Compound & Space group & Case & Theory & Remark & Result & observed \\
\hline
ZnSn$_3$O$_4$ & I4mm & - & PBE+U+D3(BJ)-ATM & doubtful: the cell is unstable against strain in DFT & second-order elastic constant C$_{11}$ 161.9 GPa; second-order elastic constant C$_{12}$ -1.42 GPa; second-order elastic constant C$_{13}$ 8.27 GPa; second-order elastic constant C$_{33}$ 32.47 GPa; second-order elastic constant C$_{44}$ 4.29 GPa & - \\
LaYTi$_2$S$_6$ & Fm-3m & - & RPBE & - & mean density of states in a window of roughly ±0.2 eV centred on E$_F$ 0.493 states/eV per atom & - \\
Na$_4$OsN$_2$S & P4/mmm & - & r2SCAN & - & ρ$_{calc}$ 4.386 g/cm^3; mean nearest-neighbour (NN) spacing 2.309 angstrom; a-axis length 3.870 angstrom; c-axis lattice parameter 8.652 angstrom; ⟨d⟩ from the Os site to its 4 NNs 1.935 angstrom & - \\
InSc$_2$N$_3$ & P-3m1 & - & PET-MAD-S 1.6+D3(BJ) (machine-learned potential) & - & shear modulus (VRH average) 135.0 GPa; E$_{Hill}$ 330.9 GPa; second-order elastic constant C$_{11}$ 407.9 GPa; second-order elastic constant C$_{12}$ 105.9 GPa; second-order elastic constant C$_{13}$ 94.08 GPa; second-order elastic constant C$_{33}$ 406.0 GPa & - \\
α-TiNBr & - & -4.5% uniaxial strain along [001], other dimensions held & LDA (VWN) & - & computed band gap 0.47 eV & - \\
wurtzite InN & P63mc & -0.75% biaxial strain in the (10-10) plane & PET-OMat-S (machine-learned potential) & - & average volume per atom 15.9 A^3/atom & unstrained InN (P63mc): volume = 15.39 Å³/atom (diffraction) \\
zinc blende MnN & F-43m & +2% biaxial strain in the (110) plane, other dimensions held & PBEsol & without LO-TO splitting & highest Γ-point phonon frequency 489 1/cm & - \\
rock-salt LaP & Fm-3m & - & RPBE & without LO-TO splitting & highest Γ-point phonon frequency 150 1/cm & - \\